DFT results

DFT-HSE06 run on Mg₂TiGeO₆ [C2/m, no. 12], same cell size and shape as Mg₂SiGeO₆ finished: computed band gap = 3.60 eV
RPA@r2SCAN run on MAX-phase Ti₂GaN finished: E_form = -1.22 eV per atom
DFT-PBEsol run on NbCoMo4 [Cmm2], on the lattice of NbWMo4 finished: density of states within about 0.2 eV of the Fermi energy = 0.976 states/eV per atom, spin polarization ratio near the Fermi energy = -23.95 %, maximum atom-resolved spin moment = 0.823 μB
MACE-MPA-0 (machine-learned potential) run on Pb₂HgSnSe₄ [P2/m, no. 10] finished: Hill-averaged shear modulus G_H = 10.16 GPa, aggregate Young's modulus Y (VRH) = 28.38 GPa, ν_H = 0.397, isotropic aggregate V_P = 2.751 km/s, shear sound speed (polycrystalline) = 1.140 km/s, Θ_D (elastic) = 126.7 K
DFT (LDA) run on La₂Ni₃Ge [P6̄m2, no. 187] finished: volume per atom = 18.8 Å3/atom
mBEEF run on Ba₂SrO₃ [P3̄m1, no. 164] finished: volume per atom = 20.1 Å3/atom
PET-OMAD-S (machine-learned potential) run on Zr₆In₂N [Fm3̄m, no. 225] finished: volume per atom = 19.5 Å3/atom
DFT-r2SCAN run on antiperovskite Sr₃PbO [Pm3̄m, no. 221], (110) in-plane biaxial strain of +2%, no out-of-plane cell relaxation (remark: doubtful: the gap is so narrow that the bands may be crossed or inverted) finished: computed band gap = 0.05 eV
DFT-r2SCAN run on SrAu₄Ag [F4̄3m, no. 216] finished: ρ = 13.21 g cm⁻³, avg. NN distance r_NN = 2.947 Å, unit-cell edge length a = 7.908 Å, mean bond length between the Au site and its 6 nearest neighbours = 2.796 Å
mBJ run on LaSbO4 [Cmmm] finished: CBM effective mass = 0.51 m_e
DFT-PBEsol run on Pb₄CdSTe₄ [R3m, no. 160] finished: E_form = -0.38 eV per atom
PET-OMAD-S (machine-learned potential) run on GaAl₃N₃As [P3m1, no. 156], (0001) in-plane biaxial strain of -1.6% (remark: without LO-TO splitting) finished: top zone-centre optical mode = 695 1/cm
DFT-r2SCAN run on ZrMoN [P4/nmm, no. 129], under an applied pressure of 8 GPa finished: density of states within about 0.2 eV of the Fermi energy = 0.389 states/eV per atom
r2SCAN+SOC run on BaSc₂Te₄ [Cccm, no. 66], same cell size and shape as BaIn₂Te₄ finished: computed band gap = 1.75 eV
DFT-r2SCAN run on ZrNiGe2 [P4/nmm] finished: E_form = -0.59 eV per atom
vdW-DF3-opt1 run on ReMoS₃Te [P3m1, no. 156] finished: volume per atom = 19.0 Å3/atom
LAK run on L12 Ni3Pd [Pm-3m] (remark: doubtful) finished: ⟨v_F⟩ = 2.557 10⁵ m/s
GFN1-xTB (tight binding) run on ZB InP (remark: without LO-TO splitting) finished: top zone-centre optical mode = 333 1/cm; vs lab value: highest zone-centre phonon = 306.9 cm⁻¹ (zinc blende (B3), confocal micro-Raman)
DFT-r2SCAN run on Pd₅PtCu₂ [I4/mmm, no. 139] finished: volume per atom = 14.1 Å3/atom
DFT-r2SCAN run on Cs2MgPbSe4 [I-42m] finished: volume per atom = 34.1 Å3/atom
MACE-MPA-0+D3(BJ) (machine-learned potential) run on ordered Sc₀.₅Al₀.₅N [P4/mmm, no. 123], under an applied pressure of 6 GPa finished: volume per atom = 9.7 Å3/atom
DFT-PBEsol run on KGeP [P3m1, no. 156] finished: hole eff. mass (directional harmonic avg.) = 0.318 m_e, Hill-averaged shear modulus G_H = 23.63 GPa, aggregate Young's modulus Y (VRH) = 58.92 GPa, second-order elastic constant C11 = 88.60 GPa, second-order elastic constant C12 = 20.84 GPa
DFT-HSE06 run on BTaO₄ [I4₁/amd, no. 141] finished: computed minimum direct band gap = 5.234 eV
WC run on CoFeO₃ [R3c, no. 161] (remark: doubtful: it includes the strain energy of another functional's geometry) finished: E_form = -1.34 eV per atom